La2Se3 (#11) was studied in r2SCAN, where its theoretical widest gap near the Fermi level equals 1.141 eV and its theoretical gap between filled and empty levels equals 1.141 eV. Measurements on La2Se3 (I-43d) find a band gap of 2.3 eV. Magnesium-site yttrium (Y(Mg)) in MgCN2 (#166) (1 out of 16) was studied in r2SCAN, where its theoretical widest gap near the Fermi level equals 3.940 eV and its theoretical gap between filled and empty levels equals 0.000 eV. Within r²SCANh, Hg substituting for Cd (site 5 of 6) in Cd2SSe (Pmm2) (1 in 16) is found to have a theoretical widest gap near the Fermi level of 1.600 eV and a theoretical gap between filled and empty levels of 1.600 eV. Within HSE06, a neutral vacant chlorine site (Va(Cl)) in Cs2SrCdCl6 (#225) (supercell of 30 atoms) is found to have a theoretical widest gap near the Fermi level of 2.777 eV, a theoretical gap between filled and empty levels of 1.075 eV, a net spin moment of the cell of 1 μB and a largest spin moment on one atom of 0.260 μB. A neutral Ti-on-Pt antisite in TiPtS3Se (Cm) (36-atom cell) was studied in DD-r²SCANH+SOC, where its theoretical widest gap near the Fermi level equals 0.958 eV and its theoretical gap between filled and empty levels equals 0.958 eV. Within HSE06, bismuth-site cadmium (Cd(Bi)) in a sheet of Bi2Sb2S3Te3 (1 out of 4) is found to have a theoretical widest gap near the Fermi level of 1.057 eV, a theoretical gap between filled and empty levels of 0.000 eV and a largest spin moment on one atom of 0.170 μB. A neutral vacant bromine site (Va(Br)) in BaClBr (#62) (supercell of 24 atoms) was studied in r²SCAN+D4, where its theoretical widest gap near the Fermi level equals 3.929 eV and its theoretical gap between filled and empty levels equals 0.867 eV. Within evGW0@r²SCAN, titanium-site palladium (Pd(Ti)) in baddeleyite-type TiO2 (1 out of 8) is found to have a theoretical widest gap near the Fermi level of 3.028 eV and a theoretical gap between filled and empty levels of 3.028 eV. As measured, undoped TiO2 (phase not stated) has a band gap of 3.03 eV (0 K). Within HSE06, zinc-site cadmium (Cd(Zn)) (site 1 of 2) in ordered Mg0.2Zn0.8O (#71) (1 out of 20) is found to have a theoretical widest gap near the Fermi level of 2.927 eV and a theoretical gap between filled and empty levels of 2.927 eV. As measured, Mg0.2Zn0.8O (wurtzite, P63mc) has a band gap of 3.58 eV (film, 300 K, UV-Vis transmittance and reflectance). Within HSE06, a neutral vacant tellurium site (Va(Te)) (site 2 of 4) in HgZn2SeTe2 (#6) (supercell of 24 atoms) is found to have a theoretical widest gap near the Fermi level of 1.330 eV and a theoretical gap between filled and empty levels of 1.330 eV. W substituting for Ba in Ba2LaRuO6 (R-3) (1 in 8) was studied in PBE0 (remark: not the ground state), where its theoretical widest gap near the Fermi level equals 2.473 eV, its theoretical gap between filled and empty levels equals 2.473 eV, its net spin moment of the cell equals 8 μB and its largest spin moment on one atom equals 1.563 μB. MgVO3 (#63) was studied in HSE06 (remark: doubtful), where its theoretical widest gap near the Fermi level equals 4.102 eV. A neutral vacant tellurium site (Va(Te)) in CdZn2S2Te (#156) (supercell of 24 atoms) was studied in LDA, where its theoretical widest gap near the Fermi level equals 0.625 eV and its theoretical gap between filled and empty levels equals 0.625 eV. Within PBE0, manganese-site antimony (Sb(Mn)) in MnIn2GeO6 (#146) (1 out of 4) (remark: doubtful: the moment doesn't fit the electron count, so bands are partly filled on this k-mesh) is found to have a theoretical widest gap near the Fermi level of 2.172 eV, a theoretical gap between filled and empty levels of 0.000 eV, a net spin moment of the cell of 15 μB and a largest spin moment on one atom of 4.344 μB. Within PBE0, ordered Ge0.7Si0.3 (#119) is found to have a theoretical widest gap near the Fermi level of 1.681 eV and a theoretical gap between filled and empty levels of 1.681 eV. Within HSE06, NbGaF6 (#149) is found to have a theoretical widest gap near the Fermi level of 4.897 eV and a theoretical gap between filled and empty levels of 4.897 eV. Within GW (G0W0@r²SCAN), bismuth-site arsenic (As(Bi)) (12-fold site) in Ba5Bi2O2 (#123) (1 out of 8) is found to have a theoretical widest gap near the Fermi level of 0.816 eV and a theoretical gap between filled and empty levels of 0.816 eV. Within rVV10+SOC, Si2CN4 (#7) is found to have a theoretical widest gap near the Fermi level of 4.390 eV and a theoretical gap between filled and empty levels of 4.390 eV. Silicon-site gallium (Ga(Si)) in X1-Gd2SiO5 (1 out of 4) was studied in PBEsol, where its theoretical widest gap near the Fermi level equals 2.925 eV and its theoretical gap between filled and empty levels equals 0.126 eV. Experiment gives undoped Gd2SiO5 (P21/c) a band gap of 5.95 eV. Calcium-site cobalt (Co(Ca)) in scheelite-type CaMoO4 (25% Co substitution) was studied in HSE06, where its theoretical widest gap near the Fermi level equals 4.505 eV, its theoretical gap between filled and empty levels equals 4.505 eV, its net spin moment of the cell equals 3 μB and its largest spin moment on one atom equals 2.702 μB. Experimentally, undoped CaMoO4 (tetragonal scheelite, I41/a) has a band gap of 4.5 eV (single crystal, optical absorption). SnS2 (#227) was studied in HSE06, where its theoretical widest gap near the Fermi level equals 2.147 eV and its theoretical gap between filled and empty levels equals 2.147 eV. In experiments on SnS2 (P-3m1), the band gap is 2.31 eV. Within HSE06, a neutral O vacancy (site 3 of 4) in Ti3GeO8 (P2) (24-atom cell) is found to have a theoretical widest gap near the Fermi level of 2.818 eV and a theoretical gap between filled and empty levels of 2.818 eV. Cu2HfBr6 (#148) was studied in DD-r²SCANH, where its theoretical widest gap near the Fermi level equals 3.213 eV and its theoretical gap between filled and empty levels equals 3.213 eV. Within HSE06@PBE, ordered WS1.5Se0.5 (#156) is found to have a theoretical widest gap near the Fermi level of 1.378 eV and a theoretical gap between filled and empty levels of 1.378 eV. Zn substituting for Ge in GeS2 (I-42d) (1 in 10) was studied in HSE06, where its theoretical widest gap near the Fermi level equals 2.901 eV, its theoretical gap between filled and empty levels equals 0.098 eV, its net spin moment of the cell equals 2 μB and its largest spin moment on one atom equals 0.286 μB. When undoped GeS2 (amorphous) is measured, the optical gap is 3.2 eV (298 K, approximate). Indium-site tantalum (Ta(In)) in thortveitite-type In2Ge2O7 (#12) (16.7% Ta substitution) was studied in HSE06, where its theoretical widest gap near the Fermi level equals 3.416 eV and its theoretical gap between filled and empty levels equals 0.000 eV. Experimentally, undoped In2Ge2O7 (C2/m) has a band gap of 4.43 eV. A neutral Li vacancy in RbLiCl2 (Cmcm) (48-atom cell) was studied in r²SCAN0, where its theoretical widest gap near the Fermi level equals 4.745 eV, its theoretical gap between filled and empty levels equals 2.682 eV, its net spin moment of the cell equals 1 μB and its largest spin moment on one atom equals 0.389 μB. Within SCAN, Cd substituting for In (site 1 of 2) in In2GaAlN4 (I-4) (12.5% Cd) is found to have a theoretical widest gap near the Fermi level of 0.986 eV and a theoretical gap between filled and empty levels of 0.000 eV. Within DD-r²SCANH, RuAsSe (#4) is found to have a theoretical widest gap near the Fermi level of 1.371 eV and a theoretical gap between filled and empty levels of 1.371 eV. Cr substituting for Mo (site 3 of 4) in Mo2SSe3 (Pmm2) (1 in 8) was studied in RS-DDH, where its theoretical widest gap near the Fermi level equals 0.873 eV and its theoretical gap between filled and empty levels equals 0.873 eV. A neutral tantalum-on-copper antisite (Ta(Cu)) (site 2 of 2) in KCu2TaSe4 (#6) (supercell of 32 atoms) was studied in HSE06, where its theoretical widest gap near the Fermi level equals 1.419 eV and its theoretical gap between filled and empty levels equals 1.419 eV. Within r²SCAN+rVV10, oxygen-site sulfur (S(O)) (site 2 of 6) in MgScTaO5 (#38) (1 out of 30) is found to have a theoretical widest gap near the Fermi level of 3.864 eV and a theoretical gap between filled and empty levels of 3.864 eV.